DFT results

r2SCAN run on V4TlO10 (C2/m, no. 12) (remark: the magnetic order is undecided) finished: magnetic moment per atom = 0.00 μ_B/atom
r2SCAN+rVV10 run on PdMgRbF5 (Imma, no. 74) finished: mean atomic volume = 14.8 Å^3/atom
r2SCAN run on AlKH4 (P3221, no. 154) finished: density ρ = 0.97 g/cm³, energy above the lowest-energy combination of other phases = 25 meV/atom, atomization energy per atom = 2.55 eV/atom; vs measured: AlKH4 (phase not stated): density = 1.28 g/cm³ (experimental density, tetragonal)
r2SCAN run on SnPt2La2 (Immm, no. 71) finished: magnetic moment per atom = 0.00 μ_B/atom
r2SCAN run on AlAsO4 (Cmmm, no. 65) finished: enthalpy of formation = -2.17 eV/atom; vs measured: AlAsO4 (P3121): formation enthalpy = -1431.1 kJ/mol (298.15 K)
PBE run on MnMgTe2 (I-42d, no. 122) finished: enthalpy of formation = -0.49 eV/atom
r2SCAN run on MgMoO4·H2O (P-1) finished: enthalpy of formation = -2.02 eV/atom
r2SCAN+rVV10 run on TlCl (P63/mmc, no. 194) finished: mean atomic volume = 31.9 Å^3/atom; vs measured: TlCl (Pm-3m): volume = 29.68 Å³/atom (diffraction)
r2SCAN run on Cd2Sr (Fd-3m, no. 227) finished: theoretical band-gap energy = 0.00 eV
r2SCAN run on BeO (P42/mnm, no. 136) finished: density ρ = 2.92 g/cm³, energy above the lowest-energy combination of other phases = 15 meV/atom, atomization energy per atom = 6.28 eV/atom; vs measured: density = 2.69 g/cm³ (β, tetragonal, theoretical density, high-temperature phase); BeO (hexagonal, P63mc): cohesive energy = 6.07 eV per atom (atomization enthalpy at 298 K, thermochemical cycle)
r2SCAN run on ScBiO3 (R-3, no. 148) finished: density ρ = 7.29 g/cm³, atomization energy per atom = 5.44 eV/atom
r2SCAN run on AlPdMnTi (F-43m, no. 216) finished: mean atomic volume = 14.8 Å^3/atom
r2SCAN run on Zr5GaGe3 (Cmcm) finished: magnetic moment per atom = 0.00 μ_B/atom
r2SCAN run on Fe3AsH (R-3m, no. 166) finished: enthalpy of formation = 0.04 eV/atom
r2SCAN run on Ti2CN (P63/mmc, no. 194) finished: mean atomic volume = 10.0 Å^3/atom
r2SCAN+U run on MnGeB2O6 (R-3, no. 148) finished: mean atomic volume = 9.2 Å^3/atom
r2SCAN+U run on CoBiO3 (Cc, no. 9) finished: net magnetization = 0.00 T, magnetic energy difference ΔE = E_other − E_FM (lowest-energy other order) = -86 meV per magnetic atom
PBE run on Lu2Ni3ZnSi4 (Ibam) finished: magnetic moment per atom = 0.00 μ_B/atom
r2SCAN run on AgNb (P4/nmm, no. 129) finished: mean atomic volume = 17.9 Å^3/atom
r2SCAN+rVV10 run on CsGeBr2Cl (P3m1) finished: mean atomic volume = 33.6 Å^3/atom
r2SCAN+D4 run on RhO(OH) (Pca21) finished: mean atomic volume = 8.2 Å^3/atom
r2SCAN run on Th5Li2Sb4O6 (P4mm, no. 99) finished: mean atomic volume = 20.4 Å^3/atom
r2SCAN run on LaInB2O6 (R-3c, no. 167) finished: density ρ = 5.08 g/cm³, atomization energy per atom = 6.37 eV/atom
PBE run on CsFeO(SeO3) (P21) finished: mean atomic volume = 23.4 Å^3/atom